rhombohedral intermetallic Li₄Au₂SnPb [#160] was studied in PBE, where its atomic volume equals 18.2 Å³ per atom.
Ce3In [Pm-3m] was studied in LDA, where its atomic volume equals 24.8 Å³ per atom.
Ni3Ag3Bi2 [Pm] was studied in PBEsol, where its atomic volume equals 17.0 Å³ per atom.
rhombohedral strontium bismuth tantalum oxide Sr₂BiTaO₆ [#148] (under biaxial strain of +3% in the (0001) plane) was studied in optB88-vdW, where its atomic volume equals 15.6 Å³ per atom.
Within SevenNet-l3i5 (machine-learned potential), zinc-blende Si₀.₅Ge₀.₅ [#216] is found to have an atomic volume of 21.9 Å³ per atom.
EuAu3Al7 [R-3c] was studied in PBE+U, where its atomic volume equals 18.7 Å³ per atom.
Within PBE, trigonal indium scandium nitride InSc₂N₃ [#164] (under biaxial strain of -0.8% in the (0001) plane) is found to have an atomic volume of 11.8 Å³ per atom.
Within PBEsol, orthorhombic Li₂GeO₃ [#36] is found to have an atomic volume of 10.6 Å³ per atom. Experiment gives Li2GeO3 (Cmc21) a volume of 10.66 Å³/atom (diffraction).
Within LDA, orthorhombic Ti₂N₂S [#36] (under an applied pressure of 4 GPa) is found to have an atomic volume of 15.4 Å³ per atom.
Within LDA, hexagonal intermetallic YGa₂ [#191] (uniaxial strain ε = +3% along [0001]) is found to have an atomic volume of 20.0 Å³ per atom. As measured, unstrained YGa2 (P6/mmm) has a volume of 21.05 Å³/atom (diffraction).
rhombohedral As₂RuFeO₆ [#160] was studied in PET-OMat-S (machine-learned potential), where its atomic volume equals 14.1 Å³ per atom.
Within PBEsol, FeB-type HfSi [Pnma] (+1.5% biaxial strain in the (001) plane) is found to have an atomic volume of 17.1 Å³ per atom. When unstrained HfSi (Pnma) is measured, the volume is 16.97 Å³/atom (diffraction).
monoclinic lithium zinc nitride LiZnN [#14] was studied in PBEsol, where its atomic volume equals 11.0 Å³ per atom. In experiments on LiZnN (F-43m), the volume is 9.67 Å³/atom (diffraction).
B2 ZnLa was studied in PBEsol, where its atomic volume equals 25.1 Å³ per atom. Experiment gives it a volume of 26.37 Å³/atom (diffraction).
B1 GaN was studied in r²SCAN+D4, where its atomic volume equals 9.3 Å³ per atom. In experiments on GaN (P63mc), the volume is 11.52 Å³/atom (diffraction).
Within SevenNet-l3i5 (machine-learned potential), trigonal hafnium titanium vanadium nitride HfTiVN₃ [#164] (P-3m1 atomic arrangement with 0% mixed pairs) is found to have an atomic volume of 10.1 Å³ per atom.
Within MACE-MPA-0 (machine-learned potential), willemite-II Si₃N₄ [#220] (uniaxial strain ε = +3% along [001]) is found to have an atomic volume of 9.8 Å³ per atom. When unstrained Si3N4 (P63/m) is measured, the volume is 10.39 Å³/atom (200 K, diffraction).
Within LDA, wurtzite ZnTe [#186] (under an applied pressure of 6 GPa) is found to have an atomic volume of 24.4 Å³ per atom. In the lab, ZnTe (P63mc) at ambient pressure shows a volume of 27.59 Å³/atom (diffraction).
trigonal Sn₂GeSeTe₂ [#164] (under biaxial strain of +0.8% in the (0001) plane) was studied in PBEsol, where its atomic volume equals 27.7 Å³ per atom.
Within LDA, tetragonal hafnium niobium oxide HfNbO₄ [#115] is found to have an atomic volume of 10.3 Å³ per atom.
tetragonal ordered GaP₀.₄As₀.₆ [#119] (uniaxial strain ε = -1% along [100]) was studied in GFN1-xTB (tight binding), where its atomic volume equals 23.2 Å³ per atom.
hexagonal tantalum nitride TaN [#194] was studied in optB86b-vdW, where its atomic volume equals 10.8 Å³ per atom. In the lab, it shows a volume of 9.89 Å³/atom (diffraction).
Within r2SCAN, In2AlAs3 [Pm] (+2.4% uniaxial strain along [100]) is found to have an atomic volume of 26.7 Å³ per atom.
Within MACE-MPA-0 (machine-learned potential), orthorhombic intermetallic NbPt₂ [#71] is found to have an atomic volume of 16.3 Å³ per atom. Experiment gives NbPt2 (Immm) a volume of 15.60 Å³/atom (diffraction).
orthorhombic ordered Ga₀.₂Al₀.₈Sb [#44] (under biaxial strain of +1.5% in the (100) plane) was studied in PET-MAD-S 1.6 (machine-learned potential), where its atomic volume equals 30.0 Å³ per atom.
Within PBE+D3(BJ), hexagonal NbSeTe [#187] (P-6m2 atomic arrangement with 5% mixed pairs) is found to have an atomic volume of 23.3 Å³ per atom.
Within PBE, alpha-CsCl (under biaxial strain of -0.75% in the (111) plane) is found to have an atomic volume of 36.7 Å³ per atom. In experiments on unstrained CsCl (Pm-3m), the volume is 34.84 Å³/atom (diffraction).
monoclinic lanthanum scandium oxide LaScO₃ [#12] was studied in PBE, where its atomic volume equals 14.4 Å³ per atom. Experiment gives LaScO3 (Pnma) a volume of 13.31 Å³/atom (diffraction).
rhombohedral ordered Sc₀.₅In₀.₅N [#166] was studied in LDA, where its atomic volume equals 11.6 Å³ per atom.
Within PET-MAD-S 1.6 (machine-learned potential), Y4Ga3AlN8 [P-4] is found to have an atomic volume of 14.0 Å³ per atom.
triclinic NbTaY₃La₃O₁₄ [#1] was studied in PBEsol, where its atomic volume equals 13.7 Å³ per atom.
Within LDA, monoclinic ordered Ge₀.₂₅Si₀.₇₅ [#12] (under an applied pressure of 2 GPa) is found to have an atomic volume of 19.6 Å³ per atom.